Computed values

In31Bi29O (space group Cm) by r²SCAN+rVV10 => K0 34 GPa
Ge3N4 (space group P31c) by r²SCAN+rVV10 => K0 187 GPa; vs expt.: bulk modulus 178 GPa (α)
Ru15RhSi16 (space group Fm-3m) by r2SCAN => K0 278 GPa
CsTlBr4 (cesium tetrabromothallate) (space group P2_1/c) by r²SCAN+rVV10 => K0 12 GPa
BiInTe (space group Pnma) by r²SCAN+rVV10 => K0 25 GPa
ZnSn(BO3)2 (space group R-3) by r²SCAN+rVV10 => K0 176 GPa
AgInGeS4 (space group I-4) by r2SCAN => K0 34 GPa
NaSc5Ir4Au2 (space group P4/mmm) by r2SCAN => K0 111 GPa
Sc2As (space group P4/nmm) by r2SCAN => K0 89 GPa
In8Se7S5 (space group Imm2) by r²SCAN+rVV10 => K0 51 GPa
Mn2Rh2Sb (space group P-4m2) by r2SCAN => K0 147 GPa
hexagonal Fe3Sn by r2SCAN => K0 115 GPa
Cr4SiB4 (space group Immm) by PBEsol => K0 301 GPa
VNi3 (space group P2_1/m) by r2SCAN => K0 240 GPa
Gd2MgHfO6 (space group P2_1/m) by r2SCAN => K0 166 GPa
Ga7GeTcSi7O28 (space group P1) by r2SCAN => K0 123 GPa
MoP (space group P-6m2) by r2SCAN => K0 230 GPa; vs expt.: bulk modulus 213 GPa (WC-type hexagonal, powder, 300 K, high-pressure synchrotron XRD)
SrO (strontium monoxide) (space group P-3m1) by r2SCAN => K0 93 GPa; vs expt.: SrO (Fm-3m): bulk modulus 88 GPa (ultrasonics)
Ac2PtSn6 (space group Cmmm) by r2SCAN => K0 60 GPa
MgCdZn2Se4 (space group I-4) by r2SCAN => K0 57 GPa
LaBO3 (lanthanum orthoborate) (space group C2/c) by r2SCAN => K0 148 GPa
MgAl4GeN6 (space group Pmn2_1) by r2SCAN => K0 195 GPa
Mn2TiTe4 (space group Pnma) by r2SCAN => K0 41 GPa
Ca4EuO(BO3)3 (europium calcium oxoborate) (space group Cm) by r2SCAN => K0 105 GPa
K3Fe2Co10As36 (space group P-3) by PBEsol => K0 125 GPa
W8ReAl2Si6 (space group I4mm) by r2SCAN => K0 251 GPa
Hf2SiAs3 (space group P-4m2) by r2SCAN => K0 124 GPa
ZrIrSi (space group Pnma) by PBEsol => K0 218 GPa
Ta12S7 (space group P2/c) by r2SCAN => K0 123 GPa
Mg10Zn10Ge2Si18AsN39 (space group P1) by r2SCAN => K0 189 GPa
NdP2 (space group P2_1/c) by r2SCAN => K0 82 GPa
Ti7V2B6C5 (space group Cmmm) by r2SCAN => K0 260 GPa